When ZrRe$_2$O$_8$ [P-3m1, trigonal] is calculated with PBE+D3(BJ), the DOS near E$_F$ (about ±0.4 eV) is 0.415 states/eV per atom.

We ran DFT-r2SCAN on MgCo$_6$Si$_6$ [P6/mmm, hexagonal] and found that its DOS near E$_F$ (about ±0.4 eV) is 0.420 states/eV per atom.

We ran DFT-PBEsol on ordered Si$_{0.25}$Ge$_{1.75}$Mo [Pm, monoclinic] ((001) biaxial strain, ε$_∥$ = +1%, ε$_⊥$ = 0) and found that its DOS near E$_F$ (about ±0.4 eV) is 0.143 states/eV per atom, its E$_{strained}$ − E$_{unstrained}$ is 3.504 meV atom⁻¹ and its mean in-plane normal stress in the tension-positive convention is 3.979 GPa.

We ran DFT-PBE on La$_4$AgHgCu$_2$Sb$_8$ [I-42m, tetragonal] (uniaxial [001] strain of -2%) (remark: doubtful) and found that its DOS near E$_F$ (about ±0.4 eV) is 0.225 states/eV per atom and its E$_{strained}$ − E$_{unstrained}$ is 2.081 meV atom⁻¹.

We ran DFT-PBE on Hf$_5$Ga$_3$ [P6$_3$/mcm, hexagonal] (biaxial ε$_∥$ = -2.4%, (0001) plane) and found that its DOS near E$_F$ (about ±0.4 eV) is 0.649 states/eV per atom.

When HfW$_4$NbC$_6$ [P3m1, trigonal] (in the HfTa$_4$NbC$_6$ lattice) is calculated with LDA (VWN), the DOS near E$_F$ (about ±0.4 eV) is 0.450 states/eV per atom.

We ran DFT-PBE on HfZrRe2Si2 [Amm2] (-0.75% uniaxial strain along [100]) and found that its DOS near E$_F$ (about ±0.4 eV) is 0.256 states/eV per atom, its E$_{strained}$ − E$_{unstrained}$ is 0.717 meV atom⁻¹ and its σ (uniaxial, tension positive) is -1.869 GPa.

We ran BLYP on TaMo$_2$Cu$_2$Al$_6$ [Cm, monoclinic] and found that its DOS near E$_F$ (about ±0.4 eV) is 0.478 states/eV per atom.

We ran PBE+D3(BJ) on ordered W$_{0.5}$Mo$_{0.5}$Se$_{0.5}$Te$_{1.5}$ [Pm, monoclinic] and found that its DOS near E$_F$ (about ±0.4 eV) is 0.328 states/eV per atom.

When MgCo$_6$Ge$_3$Si$_3$ [P-6m2, hexagonal] (biaxial ε$_∥$ = +1.2%, (0001) plane) is calculated with DFT-PBEsol, the DOS near E$_F$ (about ±0.4 eV) is 0.540 states/eV per atom.

We ran DFT (LDA) on RbVNiO$_6$ [Imma, orthorhombic] (remark: doubtful) and found that its DOS near E$_F$ (about ±0.4 eV) is 0.671 states/eV per atom and its DOS spin polarization near E$_F$ is -21.69 %.

We ran DFT-r2SCAN on B2 MgAg [Pm-3m] and found that its DOS near E$_F$ (about ±0.4 eV) is 0.271 states/eV per atom.

When Pb$_4$C$_3$Ge [P6$_3$mc, hexagonal] is calculated with DFT-PBEsol, the DOS near E$_F$ (about ±0.4 eV) is 0.242 states/eV per atom.

We ran DFT-PBE on C14 TiFe$_2$ (remark: doubtful) and found that its DOS near E$_F$ (about ±0.4 eV) is 1.109 states/eV per atom, its DOS spin polarization near E$_F$ is -7.80 % and its largest on-site spin moment is 1.558 μ_B. In the lab, TiFe2 (P63/mmc) shows an ordered moment of 1.4 μB (for Fe, the largest, on the 6h site, at 4 K).

We ran WC on Y2CoAl8 [P4/mmm] and found that its DOS near E$_F$ (about ±0.4 eV) is 0.328 states/eV per atom.

We ran DFT-r2SCAN on HfTiNbN$_3$ [P-3m1, trigonal] (P-3m1-type order, 0% pairs of dissimilar atoms) and found that its DOS near E$_F$ (about ±0.4 eV) is 0.388 states/eV per atom and its energy per atom referenced to the P3m1 atomic arrangement is 13.33 meV atom⁻¹.

We ran DFT (LDA) on HfNi$_{12}$Ga$_3$ [P4/mmm, tetragonal] ((001) biaxial strain, ε$_∥$ = +2%, ε$_⊥$ = 0) (remark: doubtful) and found that its DOS near E$_F$ (about ±0.4 eV) is 0.787 states/eV per atom and its DOS spin polarization near E$_F$ is -5.28 %.

When HfZr$_2$WCl$_{12}$ [R-3m, rhombohedral] is calculated with DFT-r2SCAN (remark: doubtful), the DOS near E$_F$ (about ±0.4 eV) is 0.423 states/eV per atom.

When VSn$_4$S$_9$Se [P3m1, trigonal] ((0001) biaxial strain, ε$_∥$ = +2.4%, ε$_⊥$ = 0) is calculated with DFT-PBEsol, the DOS near E$_F$ (about ±0.4 eV) is 0.221 states/eV per atom, the DOS spin polarization near E$_F$ is 75.15 % and the largest on-site spin moment is 1.310 μ_B.

We ran DFT-r2SCAN on Cs$_2$ScTa$_2$O$_8$ [P4/mmm, tetragonal] (remark: doubtful) and found that its DOS near E$_F$ (about ±0.4 eV) is 0.383 states/eV per atom.

We ran DFT-PBEsol on spinel ZnFe2O4 [Fd-3m] (no spin) (remark: doubtful) and found that its DOS near E$_F$ (about ±0.4 eV) is 1.162 states/eV per atom and its relative energy vs. the run started from ferromagnetic order is -142.8 meV per Fe atom.

When Fe$_7$Co$_6$Ni [P2/m, monoclinic] is calculated with DFT-r2SCAN, the DOS near E$_F$ (about ±0.4 eV) is 0.525 states/eV per atom, the DOS spin polarization near E$_F$ is -49.88 % and the largest on-site spin moment is 3.102 μ_B.

We ran r2SCAN+rVV10 on NbTiMo2Si8 [Pm] and found that its DOS near E$_F$ (about ±0.4 eV) is 0.465 states/eV per atom.

We ran LAK on ordered IrNi$_3$Ge$_{0.5}$Si$_{3.5}$ [Pm, monoclinic] (biaxial ε$_∥$ = +1%, (001) plane) and found that its DOS near E$_F$ (about ±0.4 eV) is 0.250 states/eV per atom.

When Ge3Si5C4 [Pm] (+0.8% biaxial strain in the (100) plane) is calculated with DFT-r2SCAN, the DOS near E$_F$ (about ±0.4 eV) is 0.156 states/eV per atom and the mean in-plane normal stress in the tension-positive convention is 1.658 GPa.

We ran DFT-PBEsol on ordered W$_{0.25}$Mo$_{0.75}$N [Fmm2, orthorhombic] and found that its DOS near E$_F$ (about ±0.4 eV) is 0.533 states/eV per atom.

When ZrWMo$_2$Se$_2$Te$_6$ [Pm, monoclinic] (at a pressure of 2 GPa) is calculated with r2SCAN+rVV10, the DOS near E$_F$ (about ±0.4 eV) is 0.354 states/eV per atom.

When Sn$_4$C$_9$Si$_3$ [P3m1, trigonal] is calculated with DFT-PBEsol, the DOS near E$_F$ (about ±0.4 eV) is 0.102 states/eV per atom.

When Pb$_3$CdSn$_2$Te$_6$ [Cmmm, orthorhombic] is calculated with DFT (LDA) (remark: doubtful), the DOS near E$_F$ (about ±0.4 eV) is 0.117 states/eV per atom.

When CoNi$_3$Si$_8$ [Pmmm, orthorhombic] ((001) biaxial strain, ε$_∥$ = +2%, ε$_⊥$ = 0) is calculated with DFT-PBE, the DOS near E$_F$ (about ±0.4 eV) is 0.241 states/eV per atom, the E$_{strained}$ − E$_{unstrained}$ is 10.85 meV atom⁻¹ and the mean in-plane normal stress in the tension-positive convention is 6.400 GPa.

We ran DFT-PBE on In$_3$Cu$_5$O$_4$ [Pm, monoclinic] (at a pressure of 4 GPa) and found that its DOS near E$_F$ (about ±0.4 eV) is 0.165 states/eV per atom.

We ran DFT-PBE on Ru$_2$CoIrSi$_8$ [R3m, rhombohedral] (at a pressure of 12 GPa) and found that its DOS near E$_F$ (about ±0.4 eV) is 0.371 states/eV per atom.